First-principles data

- cubic double perovskite Sr2MnWO6 (space group Fm-3m): PBEsol+U largest on-site spin moment 4.112 μ_B; vs experimental value: Sr2MnWO6 (P21/c): ordered moment = 4.54 μB (for Mn, 2.4 K, neutron powder diffraction)
- ZnCaGeS4 (space group No. 82): r²SCAN (remark: without LO-TO splitting) highest-frequency Γ mode without LO–TO splitting 405 cm^-1
- Al3GaP3Sb (space group No. 25): r²SCAN softest optical mode frequency at q = 0 (negative if unstable) 72.58 cm^-1
- RuTaK2O6 (space group No. 225): PBEsol (remark: doubtful) formation energy -1.99 eV atom⁻¹
- Ga3Mo3Nb3Ti2Sc (space group No. 35): PET-OMAD-S (machine-learned potential) shear sound speed (polycrystalline) 2.838 km s⁻¹, Debye temperature from elastic constants 373.9 K
- Hg4SeS2Te (space group Pm): r²SCAN+D3(BJ)-ATM cell volume per atom 28.8 Å³/atom
- CoZn2MnSe4 (space group No. 111): MACE-MPA-0 (machine-learned potential) (remark: doubtful: it relaxed to a cell whose proportions differ from the given one's by over 8%) cell volume per atom 23.2 Å³/atom
- Y4Ge2N (space group No. 139): LDA density of states N(E) averaged over approximately E_F ± 0.2 eV 0.743 states/eV per atom